{"compound": "SrSnO₃", "space_group": "Imma", "system": "(121) surface, terminated by 2 O, with O beneath, from the bulk band edges", "lab value": "SrSnO3 (Pnma): ionisation energy = 8.024 eV (film, 11 nm, in situ UPS)", "method": "r²SCAN", "ionization potential [eV]": 6.85}
{"compound": "Al4GeO8", "space_group": "C2/m", "system": "N on O's site, site 4i at 0.44 0 0.08", "method": "r²SCAN with HSE06 band edges", "remark": "further charges may be stable", "zero phonon line (electron capture at charge 0) [eV]": 3.04, "relaxation energy (electron capture at charge 0) [eV]": 1.36, "mean phonon energy (electron capture at charge 0) [meV]": 76, "lower bound on the Huang Rhys factor (electron capture at charge 0)": 17.9, "classical barrier to nonradiative capture (electron capture at charge 0) [eV]": 0.52, "emission peak if radiative (electron capture at charge 0) [eV]": 1.68}
{"compound": "monoclinic HfO2", "space_group": "P21/c", "system": "vacancy of O next to interstitial H", "method": "HSE", "remark": "shallow levels aren't counted", "highest stable charge [e]": 3, "lowest stable charge [e]": -2}
{"compound": "MgAl₂SiN₄", "space_group": "I4̄2m", "system": "Li atom occupying a Mg lattice site (Li_{Mg})", "method": "DD-RSH-CAM", "remark": "further charges may be stable", "transition level above valence band (0/-1) [eV]": 1.80, "transition level below conduction band (0/-1) [eV]": 3.70}